Experimentally, ZnSe (F-43m) has a density of 5.27 g/cm³ (300 K). r2SCAN gives rock-salt zinc selenide a lattice parameter a of 5.316 Å, a theoretical density of 6.381 g/cc, a mean NN distance of 2.658 Å, a minimum distance from Se to its nearest neighbors of 2.658 Å and a d_max from Se to its first coordination shell of 2.658 Å.
As measured, unstrained RhSn2 (C16, I4/mcm) has a = 6.4, c = 5.64 Å (above 500 C form). As measured, unstrained RhSn2 (CoGe2 type) has a density of 9.39 g/cm³ (low-temperature form). r2SCAN gives RhSn2 (space group I4/mcm, no. 140) (+2% biaxial strain parallel to (001)) a lattice parameter a of 6.563 Å, a unit cell dimension c of 5.635 Å, a theoretical density of 9.313 g/cc, a mean NN distance of 2.828 Å, a minimum distance from Rh to its nearest neighbors of 2.817 Å and a d_max from Rh to its first coordination shell of 2.833 Å.
In experiments on CaSiF6 (phase not stated), the density is 2.66 g/cm³ (291 K). r2SCAN predicts that CaSiF6 (calcium hexafluorosilicate) (space group Fm-3m, no. 225) has a lattice parameter a of 7.867 Å, a theoretical density of 2.485 g/cc and a mean NN distance of 1.759 Å.
HSE06 predicts that Cd5OS4 (space group I-4m2, no. 119) has a lattice parameter a of 4.081 Å, a unit cell dimension c of 27.93 Å, a theoretical density of 5.043 g/cc and a mean NN distance of 2.451 Å.
r2SCAN predicts that Mg5S4Te (space group I-4m2, no. 119) (-1% biaxial strain parallel to (001)) has a lattice parameter a of 4.099 Å, a unit cell dimension c of 29.14 Å, a theoretical density of 2.559 g/cc, a mean NN distance of 2.492 Å, a minimum distance from S to its nearest neighbors of 2.462 Å and a d_max from S to its first coordination shell of 2.474 Å.
r2SCAN gives Cs4Cu3Ag (space group Pmm2, no. 25) (-1% biaxial strain parallel to (001)) a lattice parameter a of 4.684 Å, a unit-cell edge length b of 5.373 Å, a unit cell dimension c of 12.59 Å, a theoretical density of 4.349 g/cc, a mean NN distance of 2.985 Å and a minimum distance from Cs to its nearest neighbors of 3.413 Å.
When MgGeO3 (ilmenite, R-3) is measured, a = 4.936, c = 13.76 Å (high-pressure form). When unstrained MgGeO3 (ilmenite, R-3) is measured, the density is 4.97 g/cm³. r2SCAN gives ilmenite-type magnesium metagermanate (uniaxial strain ∥ [0001]: +1%) a lattice parameter a of 4.937 Å, a unit cell dimension c of 13.87 Å, a theoretical density of 4.934 g/cc, a mean NN distance of 1.899 Å, a minimum distance from Mg to its nearest neighbors of 2.021 Å and a d_max from Mg to its first coordination shell of 2.180 Å.
r2SCAN predicts that Al3PSb2 (space group Imm2, no. 44) has a lattice parameter a of 4.198 Å, a unit-cell edge length b of 12.60 Å, a unit cell dimension c of 5.934 Å, a theoretical density of 3.760 g/cc, a mean NN distance of 2.479 Å and a minimum distance from Sb to its nearest neighbors of 2.644 Å.
r2SCAN predicts that Rb2CdF2Cl2 (space group I4/mmm, no. 139) (at 6 gigapascals) has a lattice parameter a of 4.411 Å, a unit cell dimension c of 14.91 Å, a theoretical density of 4.490 g/cc, a mean NN distance of 2.494 Å, a minimum distance from Cd to its nearest neighbors of 2.205 Å and a d_max from Cd to its first coordination shell of 2.525 Å.
HSE06 predicts that RbK2TeF (space group P4/mmm, no. 123) has a lattice parameter a of 5.353 Å, a unit cell dimension c of 5.458 Å, a theoretical density of 3.295 g/cc and a mean NN distance of 2.909 Å.
r2SCAN gives NaLaVO4 (space group P4/nmm, no. 129) (uniaxial strain ∥ [001]: -2.25%) (remark: not the ground state) a lattice parameter a of 3.797 Å, a unit cell dimension c of 12.36 Å, a theoretical density of 5.158 g/cc, a mean NN distance of 2.032 Å, a minimum distance from O to its nearest neighbors of 1.664 Å and a d_max from O to its first coordination shell of 2.837 Å.
HSE06 predicts that Ba2PbF6 (space group Immm, no. 71) (+1.6% biaxial strain parallel to (010)) has a lattice parameter a of 4.406 Å, a unit-cell edge length b of 6.036 Å, a unit cell dimension c of 13.17 Å, a theoretical density of 5.651 g/cc, a mean NN distance of 2.627 Å and a minimum distance from Pb to its nearest neighbors of 2.601 Å.
In experiments on Al2CO (wurtzite type, P63mc) at ambient pressure, the density is 3.09 g/cm³ (X-ray density, x-ray diffraction). r2SCAN predicts that Al2CO (aluminum monoxycarbide) (space group R-3m, no. 166) (at 3 gigapascals) has a lattice parameter a of 3.046 Å, a unit cell dimension c of 29.07 Å, a theoretical density of 3.496 g/cc, a mean NN distance of 1.938 Å, a minimum distance from O to its nearest neighbors of 1.875 Å and a d_max from O to its first coordination shell of 1.982 Å.
r2SCAN gives K4GaBr5 (space group I4, no. 79) (+1% biaxial strain parallel to (001)) a lattice parameter a of 10.45 Å, a unit cell dimension c of 6.566 Å, a theoretical density of 2.896 g/cc, a mean NN distance of 3.172 Å, a minimum distance from Ga to its nearest neighbors of 2.776 Å and a d_max from Ga to its first coordination shell of 3.263 Å.
In experiments on MgSe (phase not stated), the density is 4.21 g/cm³. r2SCAN predicts that zincblende magnesium selenide has a lattice parameter a of 5.947 Å, a theoretical density of 3.261 g/cc, a mean NN distance of 2.575 Å and an average distance from Mg to its 4 nearest neighbors of 2.575 Å.
r2SCAN predicts that BaLaPd2P2 (space group P-3m1, no. 164) has a lattice parameter a of 4.246 Å, a unit cell dimension c of 8.753 Å, a theoretical density of 6.695 g/cc, a mean NN distance of 2.723 Å, a minimum distance from Ba to its nearest neighbors of 3.376 Å and a d_max from Ba to its first coordination shell of 3.425 Å.
Experimentally, NiPSe3 (C2/m) has a = 6.14 Å (on the paper's own axes). r2SCAN+rVV10 predicts that NiPSe3 (nickel phosphorus triselenide) (space group C2/m, no. 12) (+3.6% biaxial strain parallel to (001)) (remark: not the ground state) has a lattice parameter a of 6.364 Å, a unit-cell edge length b of 11.02 Å, a unit cell dimension c of 6.826 Å, a theoretical density of 4.761 g/cc, a mean NN distance of 2.297 Å and a minimum distance from Se to its nearest neighbors of 2.233 Å.
r2SCAN gives La2Ni2Al (space group Immm, no. 71) a lattice parameter a of 4.337 Å, a unit-cell edge length b of 5.542 Å, a unit cell dimension c of 8.675 Å, a theoretical density of 6.724 g/cc and a mean NN distance of 2.722 Å.
r2SCAN predicts that Sc3ZnAl2 (space group P4/mmm, no. 123) (-3% biaxial strain parallel to (110)) has a lattice parameter a of 3.284 Å, a unit cell dimension c of 10.06 Å, a theoretical density of 3.893 g/cc, a mean NN distance of 2.814 Å, a minimum distance from Zn to its nearest neighbors of 2.783 Å and a d_max from Zn to its first coordination shell of 2.864 Å.
r2SCAN predicts that TiCoPtGa (space group I-4m2, no. 119) (at 2 gigapascals) has a lattice parameter a of 3.867 Å, a unit cell dimension c of 7.173 Å, a theoretical density of 11.50 g/cc, a mean NN distance of 2.637 Å, a minimum distance from Ga to its nearest neighbors of 2.637 Å and a d_max from Ga to its first coordination shell of 2.735 Å.
r2SCAN gives InAlSb2 (space group R3m, no. 160) (-1.5% biaxial strain parallel to (0001)) a lattice parameter a of 4.434 Å, a unit cell dimension c of 22.25 Å, a theoretical density of 5.068 g/cc, a mean NN distance of 2.701 Å, a minimum distance from Sb to its nearest neighbors of 2.666 Å and a d_max from Sb to its first coordination shell of 2.830 Å.
In experiments on LaCuS2 (monoclinic, P21/c) at ambient pressure, the density is 5.29 g/cm³ (single crystal, directly measured density). r2SCAN gives LaCuS2 (space group P3m1, no. 156) (at 3 gigapascals) a lattice parameter a of 4.043 Å, a unit cell dimension c of 6.175 Å, a theoretical density of 5.065 g/cc, a mean NN distance of 2.430 Å, a minimum distance from Cu to its nearest neighbors of 2.259 Å and a d_max from Cu to its first coordination shell of 2.417 Å.
r2SCAN gives InGa2P2Sb (space group Cm) a lattice parameter a of 18.04 Å, a unit-cell edge length b of 4.113 Å, a unit cell dimension c of 8.283 Å, a theoretical density of 4.872 g/cc, a mean NN distance of 2.462 Å and a β (conventional cell) of 103.7 deg.
r2SCAN gives Sn5Ge3Si2 (space group Cm, no. 8) a lattice parameter a of 14.23 Å, a unit-cell edge length b of 4.301 Å, a unit cell dimension c of 10.52 Å, a theoretical density of 5.130 g/cc, a mean NN distance of 2.566 Å and a β (conventional cell) of 119.3 deg.